Computed values

We ran GGA-PBE on LiPd3NbTe4 in P-43m and found that its atomic volume is 27.0 Å³/atom.
We ran r²SCAN on orthorhombic iron nickel silicide FeNiSi in Pnma and found that its atomic volume is 11.4 Å³/atom.
When cubic Cs2GeBr6 in Fm-3m is calculated with HSE, the atomic volume is 36.9 Å³/atom.
When KSiBO4 in P-6 is calculated with HSE, the atomic volume is 11.7 Å³/atom.
We ran r2SCAN+rVV10 on ThGeF8 in Cm and found that its atomic volume is 14.8 Å³/atom.
When rock-salt palladium monohydride is calculated with GGA-PBE, the atomic volume is 8.8 Å³/atom. Experiment gives it a volume of 8.12 Å³/atom (diffraction).
We ran r2SCAN+rVV10 on orthorhombic potassium chromium telluride K3CrTe2 in Ibam and found that its atomic volume is 35.4 Å³/atom.
We ran r²SCAN on cubic AgBiS2 (silver bismuth sulphide) in Fd-3m and found that its atomic volume is 22.4 Å³/atom. Experimentally, AgBiS2 (P-3m1) has a volume of 22.79 Å³/atom (diffraction).
When rhombohedral intermetallic Rh6Al7 in R-3m is calculated with r²SCAN, the atomic volume is 14.0 Å³/atom.
We ran r2SCAN+U on cubic zinc iron oxide ZnFe5O8 in F-43m and found that its atomic volume is 10.9 Å³/atom.
We ran HSE on tetragonal LiCu2SbS4 in I-4 and found that its atomic volume is 20.2 Å³/atom.
We ran r²SCAN on hexagonal intermetallic Ni3Pt in P63/mmc and found that its atomic volume is 11.9 Å³/atom.
We ran r²SCAN on tetragonal intermetallic Cs4Pb4Sn5 in I4mm and found that its atomic volume is 46.8 Å³/atom.
We ran r2SCAN+U on Co3SnO6 in R3 and found that its atomic volume is 10.3 Å³/atom.
We ran r²SCAN on Mg2NiRu3Sn2 in P-4m2 and found that its atomic volume is 15.2 Å³/atom.
When monoclinic I (elemental iodine) in C2/m is calculated with r2SCAN+D3, the atomic volume is 42.2 Å³/atom. When I (Cmce) is measured, the volume is 41.15 Å³/atom (100 K, diffraction).